Calculations on Li4Ni3Ti3Sb2O16 (space group C2/m) with r2SCAN+U yield a density of 4.64 g/cm³ and an energy above competing phases of 16 meV/atom. With r²SCAN, we obtain for cesium hydrogen sulfide (space group I4/m) a shear modulus of 10 GPa and a Young's modulus of 24 GPa. With r2SCAN+rVV10, we obtain for LiSnS2 (space group R-3m) a shear modulus of 34 GPa and a Young's modulus of 84 GPa. With r2SCAN+U, we obtain for CuMg4O2(AsO4)2 (space group P-1) a shear modulus of 39 GPa and a Young's modulus of 97 GPa. Calculations on Li2BaSiS4 (space group I-42m) with r2SCAN+rVV10 yield an energy of formation of -1.6 eV/atom. With r²SCAN, we obtain for the (10-1) Fe6Ga2Al surface (space group C2/m) a surface energy of 1.9 J/m2. Calculations on double perovskite barium magnesium tungstate (gap: G0W0) with MPB, on r2SCAN with the gap of G0W0 from r2SCAN yield a shortest wavelength at which a waveguide's dispersion is anomalous of 605 nm. With r²SCAN, we obtain for YTaRu2 (space group Fm-3m) a volume of 17 Å³/atom. With PBEsol, we obtain for Ta2AuAl3 (space group P63/mmc) a resistivity times mean free path of 30.2 10⁻¹⁶ Ω m², a resistivity times mean free path, along the best axis of 17.5 10⁻¹⁶ Ω m², a resistivity times mean free path, along the worst axis of 47.4 10⁻¹⁶ Ω m² and a spin polarisation of the current, negative for the minority spin of 0.00 %. Calculations on Sc5O7 (space group C2/m) with linear response in r2SCAN yield an electron-phonon coupling λ of 0.30. With r2SCAN+U, we obtain for Ca6MnAl(BO3)6 (space group P-1) a shear modulus of 44 GPa and a Young's modulus of 114 GPa. With linear response in r2SCAN, we obtain for CuCd4Se5 (space group I-4) an electron-phonon coupling λ of 0.22. With r2SCAN+U, we obtain for CsTiVF6 (space group Imma) (remark: without LO-TO splitting) a top optical phonon of 550 cm-1. With r²SCAN, we obtain for the (001) Cu2CdSiTeS3 surface (space group Cm) (remark: may be polar) a surface energy of 0.8 J/m2. When MnRh (tetragonal CuAu (L1_0) type, P4/mmm) is measured, the ordered moment is 2.3 μB (for Mn, 77 K, neutron diffraction). Calculations on B2 MnRh with r²SCAN (remark: the magnetic order is undecided) yield a largest atomic moment of 3.71 μB, a magnetisation of 1.75 T, a size of the spin polarisation at Fermi level of 67 % and a lead of parallel spins over the best other order of 2 meV per magnetic atom. Calculations on Sm4SnS2 (space group Cmcm) with r²SCAN yield a volume of 27 Å³/atom. Calculations on the (010) silver tetrathioarsenate surface (space group Pmn21) with r2SCAN+rVV10 yield a surface energy of 0.3 J/m2. With r2SCAN+U, we obtain for Cu4O3 (space group I41/amd) a net moment of 0.0 μB/atom. With r²SCAN, we obtain for Nb3Se2 (space group I4/mmm) a plasma energy in r2SCAN of 4.10 eV, a resistivity at 300 K of a square wire 8 nm wide in r2SCAN of 31.8 μΩ cm, a phonon-limited resistivity at 77 K by Ziman's formula in r2SCAN of 4.11 μΩ cm, a Drude lifetime of the electrons at 300 K in r2SCAN of 10.5 fs, a rise of the phonon-limited resistivity with temperature at 300 K in r2SCAN of 0.364 % per K and a ratio of the highest to the lowest resistivity by direction in r2SCAN of 21.61. With r2SCAN with the coupling to phonons, we obtain for Dy2Hg3 (space group I4/mmm) a Sommerfeld coefficient γ in r2SCAN of 7.88 mJ/(mol K²). Calculations on Mg6NiRh5 (space group Immm) with isotropic Eliashberg theory in r2SCAN yield a superconducting temperature by isotropic Eliashberg theory in r2SCAN, with any correction for spin-orbit coupling of 0.0 K. As measured, Y2O3 (Ia-3) has a volume of 14.91 Å³/atom (diffraction). With HSE06, we obtain for bixbyite yttrium sesquioxide a volume of 15 Å³/atom. Calculations on Li2CaCeF8 (space group I-4) with the Bethe-Salpeter equation (on r2SCAN's bands) yield a binding energy of the lowest singlet exciton by the Bethe-Salpeter equation of 2.760 eV, a height of the lowest singlet exciton above the lowest triplet of 84.6 meV, a best-polarised oscillator strength of the first bright exciton of 0.2 per nm³, a total oscillator strength of the first bright exciton of 0.13 per nm³, a separation of the lowest singlet from the first that isn't dark of 64 meV and a height of the first bright exciton above the lowest singlet of 227 meV. With r²SCAN, we obtain for ScPb (space group I41/amd) a density of 8.64 g/cm³, an energy above competing phases of -3 meV/atom, a cohesive energy of 3.95 eV/atom and a states at Fermi level of 0.31 per eV per atom.